Calculated properties

DFT-PBEsol predicts that GaInO₆Sc₂ in P-3m1 has a formation energy of -2.54 eV per atom.

DFT-PBE predicts that TiSeTe in P-3m1 has a computed band gap of 0.00 eV.

DFT-PBEsol predicts that CGe₂Si₅ in Pmm2 has a density of states within about 0.2 eV of the Fermi level of 0.051 states/eV per atom.

rev-vdW-DF2 predicts that TaTe₄W in P-6m2 has a density of 9.249 g/cm³, a mean distance to the nearest neighbour of 2.770 Å, a lattice constant a of 3.605 Å, a lattice constant c of 13.96 Å and a mean distance from the Ta site to its 6 nearest neighbours of 2.792 Å.

DFT-PBE gives Ge₂SiSn in P3m1 (+3% (0001) biaxial strain) a volume of 27.4 Å³ per atom.

DFT-PBEsol predicts that Li₂NbO₆Ta in R3 (+0.75% (11-20) biaxial strain) has a hole mass (harmonic mean over directions) of 1.937 m_e, an energy relative to the unstrained cell of 0.782 meV/atom and a mean in-plane stress, positive in tension of 1.971 GPa.

SevenNet-l3i5 (machine-learned potential) gives Ge₂SeTe in Cm ([100], [010] shear strain component = +2.4%) (remark: doubtful: a label or description may not fit the structure that was computed) an energy relative to the unstrained cell of 0.354 meV/atom and a shear stress of 0.179 GPa.

DFT-PBE gives Co₆Ge₆Lu in P6/mmm a formation energy of -0.34 eV per atom.

PBE+D4 gives Al₃B₅N₈ in P3m1 (remark: doubtful: it includes the strain energy of another functional's geometry) a formation energy of -0.61 eV per atom.

DFT-PBE gives CHf in Fm-3m (in the NbC lattice) a density of states within about 0.2 eV of the Fermi level of 0.137 states/eV per atom, a shear modulus (Hill average) of 231.6 GPa, a Young's modulus (Hill average) of 572.9 GPa, an elastic constant C11 of 783.0 GPa, an elastic constant C12 of 152.3 GPa and an elastic constant C44 of 188.1 GPa. Experimentally, unstrained CHf (B1 NaCl, Fm-3m) has a C12 of 114 GPa (298 K). Experimentally, unstrained CHf (Fm-3m) has a Young's modulus of 460 GPa, a C11 of 500 GPa and a C44 of 180 GPa. Experimentally, unstrained CHf (rock salt, Fm-3m) has a shear modulus of 179 GPa.

DFT-PBE gives zinc-blende GaAs in F-43m (remark: doubtful: the gap is so narrow that the bands may be crossed or inverted) a computed band gap of 0.05 eV. Measurements on it find a band gap of 1.42 eV (sphalerite, 298 K).

PBE+D3(BJ) predicts that GaIn₃S₂Se₂ in P3m1 (-3.6% (0001) biaxial strain) has an electron effective mass of 0.14 electron masses.

PET-OMAD-S (machine-learned potential) predicts that MgN₂Sn in R3m (under 2.5 GPa) has a lowest optical phonon at the zone centre (negative if imaginary) of 121.5 cm⁻¹.

DFT-PBE predicts that LiCH₃O₃ in Pna2₁ (under 2 GPa) has a computed smallest direct gap of 5.264 eV.

SevenNet-0 (machine-learned potential) predicts that AgCuLi in Imma has a shear modulus (Hill average) of 21.57 GPa, a Young's modulus (Hill average) of 58.53 GPa, a Poisson's ratio (Hill average) of 0.357, a longitudinal speed of sound in a polycrystal of 4.069 km/s, a transverse speed of sound in a polycrystal of 1.921 km/s and an elastic Debye temperature of 250.9 K.

SevenNet-l3i5 (machine-learned potential) gives CaO₆Ru₂Sr in I-42m (+2% (001) biaxial strain) an energy relative to the unstrained cell of 6.196 meV/atom and a mean in-plane stress, positive in tension of 4.028 GPa.

DFT-PBEsol predicts that RuGe in Pm-3m (+2.4% uniaxial strain along [001], other dimensions held) has a mean distance to the nearest neighbour of 2.618 Å, a shortest distance from Ge to its first shell of neighbours of 2.618 Å and a longest distance from Ge to its first shell of neighbours of 2.618 Å.

GFN1-xTB (tight binding) predicts that GeN₈Si₄Sn in Pm (-2% (001) biaxial strain) has an energy relative to the unstrained cell of 8.870 meV/atom and a mean in-plane stress, positive in tension of -6.167 GPa.

PET-OMat-S (machine-learned potential) gives Ge₃O₈Si in P2/m (-1.6% axial strain in the [001] direction) a volume of 9.2 Å³ per atom.

DFT-PBEsol gives C15 MgZn₂ a volume of 15.9 Å³ per atom. When MgZn2 (P63/mmc) is measured, the volume is 16.23 Å³/atom (diffraction).

DFT-PBEsol predicts that Al₂InN₄Sc in Ama2 (remark: doubtful) has a hole mass (harmonic mean over directions) of 1.631 m_e.

HSEsol predicts that a 2D sheet of BrClCo (biaxial strain ε∥ = +1.5%) has a computed band gap of 3.19 eV.

GFN1-xTB (tight binding) gives AlGa₂InP₄ in P3m1 (P3m1-type order, 10% pairs of dissimilar atoms) a volume of 22.9 Å³ per atom.

DFT (LDA) predicts that Sn4S7Se in R3m (remark: doubtful) has a hole mass (harmonic mean over directions) of 0.782 m_e.